Simulation summary

DFT (PBEsol) gives a (001) film of Co2GaAs (thickness ≈ 9 Å, indices referred to the ordered cell, Pt substituted for the outermost Co) (remark: doubtful) a N(E) within ~0.2 eV of EF of 0.651 states/eV per atom.
In the lab, ZrTiO4 (alloy, Pbcn) shows a band gap of 3.65 eV (diffuse reflectance at room temperature). revPBE predicts that ZrTiO4 (I-4m2) has a calculated band-gap energy of 2.23 eV.
DFT (PBE) predicts that P substituting for S in CaBe2CS (P3m1) (under +1.2% of biaxial strain in the (0001) plane (on the ordered crystal's own axes), 1 in 6) (remark: doubtful) has a total magnetic moment per cell of 0.134 μB and a largest on-site spin moment of 0.010 μB.
WC predicts that HgSnCO (R3m) (remark: doubtful: it includes the strain energy of another functional's geometry) has a formation energy from the elements of 0.06 eV/atom.